| formula | symmetry | observed | method | computed band gap [eV] |
|---|---|---|---|---|
| tetragonal Ra₂GdMoO₆ | I4/mmm | - | HSE06 | 1.2 |
| monoclinic Sc₄SeS₅ | C2/m | - | HSE06 | 1.0 |
| trigonal Hg₃SiO₂F₆ | P3̄m1 | - | HSE06 | 3.8 |
| monoclinic Li₈CoN₃ | C2/m | - | HSE06 | 1.5 |
| monoclinic C₁₂H₁₇N₃O₂S | Pc | - | HSE06 | 4.5 |
| monoclinic Sr₃Al₂P₄ | C2/c | - | GW (G0W0@r²SCAN) | 2.4 |
| monoclinic C₁₀H₁₀Ag₃N₃O₁₂S₂ | Pc | - | HSE06 | 3.9 |
| ilmenite-type ZnSnO₃ | - | optical gap = 3.7 eV (at an unstated temperature, by optical absorption) | GW (G0W0@r²SCAN) | 3.7 |